Computed values

crystal & symmetry & case & observed & method & calculated widest gap near the Fermi level [eV] & calculated gap between filled and empty levels [eV] \\
\hline
O$_2$Ti & No. 20 & - & O2Ti (TiO2(B)): band gap = 3.0 eV (n-type) & B3LYP & 5.138 & 5.138 \\
MgO$_4$Zn$_3$ & No. 156 & - & Mg0.25Zn0.75O (alloy, wurtzite, P63mc): band gap = 3.8 eV (film, 300 K, optical absorption) & HSE06 & 2.821 & 2.821 \\
InN$_3$ScY & No. 107 & neutral vacancy on the nitrogen sublattice (next to 4 In, 1 Sc and 1 Y), 30-atom cell & - & r²SCAN & 0.281 & 0.000 \\
AlB$_2$N$_3$ & No. 8 & neutral aluminum-on-boron antisite defect, 36-atom cell & - & rev-vdW-DF2 & 3.120 & 3.120 \\